Calculated properties

In experiments on bulk GeO2 (rutile, P42/mnm), the band gap is 4.68 eV (10 K, optical absorption). At the DFT (LDA) level, a (001)-oriented surface of alpha-cristobalite germania (7.2 Å thick film) shows a theoretical band gap of 2.2 eV.
According to DFT-PBEsol, orthorhombic As₂In₄PSb (space group Pmm2, orthorhombic) has a theoretical band gap of 0.0 eV.
According to RPBE, the (100) surface of Au3Bi (space group Pmmn) (4.6 Å film) has a theoretical band gap of 0.0 eV.
According to PBE+D3(BJ), a (001)-oriented surface of monoclinic GeO₄Si (space group P2₁/c, monoclinic) (4.7 Å thick film) has a theoretical band gap of 4.3 eV.
At the DFT-PBE level, a (112̄0)-oriented surface of rhombohedral CoPtSi₄ (space group R3̄m, rhombohedral) (7.7 Å thick film) shows a theoretical band gap of 0.0 eV.
According to DFT-HSE06, a (010)-oriented surface of orthorhombic AsGa₃PSb (space group Imm2, orthorhombic) (6.1 Å thick film) has a theoretical band gap of 0.0 eV.
At the DFT (LDA) level, orthorhombic O₄SnZr (space group Cmmm, orthorhombic) shows a theoretical band gap of 2.2 eV.
According to DFT (LDA), the (11-20) surface of Pb3Sn2SSe4 (space group R3m) (8.5 Å film) has a theoretical band gap of 0.9 eV.
According to DFT-PBE, a (110)-oriented surface of tetragonal CNZr₂ (space group P4/mmm, tetragonal) (9.2 Å thick film) has a theoretical band gap of 0.0 eV.
At the DFT-PBEsol level, a two-dimensional structure of trigonal SSeV (space group P3m1, trigonal) (2-layer) shows a theoretical band gap of 0.0 eV.
According to DFT-PBEsol, a (112̄0)-oriented surface of CuPt-ordered AlAs₂Ga (6.0 Å thick film) has a theoretical band gap of 0.2 eV.
According to WC, the (010) surface of Sc2TiSiO7 (space group Cm) (13.0 Å film) has a theoretical band gap of 3.8 eV.
At the DFT-PBEsol level, monoclinic O₄SiSn (space group P2₁/c, monoclinic) shows a theoretical band gap of 2.1 eV.
According to PBE+D3(BJ), a two-dimensional structure of trigonal BiC₂V (space group P3m1, trigonal) (2-layer) has a theoretical band gap of 0.0 eV.
At the PBE0@PBE level, a (110)-oriented film of aluminum arsenide (approximately 8 Å thick) shows a theoretical band gap of 2.4 eV.
At the DFT-PBEsol level, monoclinic AlAs₆B₅ (space group Pm, monoclinic) shows a theoretical band gap of 0.4 eV.
According to DFT-PBEsol, a (100)-oriented surface of orthorhombic Hg₅S₂Se₂Te (space group Imm2, orthorhombic) (4.3 Å thick film) has a theoretical band gap of 0.9 eV.
According to DFT-PBEsol, a (112̄0)-oriented surface of rhombohedral Al₂AsSb (space group R3m, rhombohedral) (4.2 Å thick film) has a theoretical band gap of 1.6 eV.
At the DFT-PBEsol level, the (010) surface of AgInSn (space group Amm2) (5.2 Å film) shows a theoretical band gap of 0.0 eV.
When bulk NiZr (CrB type, Cmcm) is measured, the band gap is 0 eV (a metal, no gap). At the DFT-PBE level, a (001)-oriented surface of CrB-type NiZr (4.1 Å thick film) shows a theoretical band gap of 0.0 eV.
According to DFT-PBEsol, tetragonal As₂ScY (space group P4/mmm, tetragonal) has a theoretical band gap of 0.0 eV.
When KBiS2 (R-3m) is measured, the band gap is 1.55 eV (powder, diffuse reflectance). At the DFT-HSE06 level, rhombohedral potassium bismuth sulfide (space group R3̄m, rhombohedral) shows a theoretical band gap of 2.1 eV.
According to WC, a (110)-oriented surface of B1 lutetium monosulfide (9.4 Å thick film) has a theoretical band gap of 0.0 eV.
At the DFT-PBEsol level, a (101̄0)-oriented surface of trigonal GaN₃Sc₂ (space group P3̄m1, trigonal) (10.9 Å thick film) shows a theoretical band gap of 1.0 eV.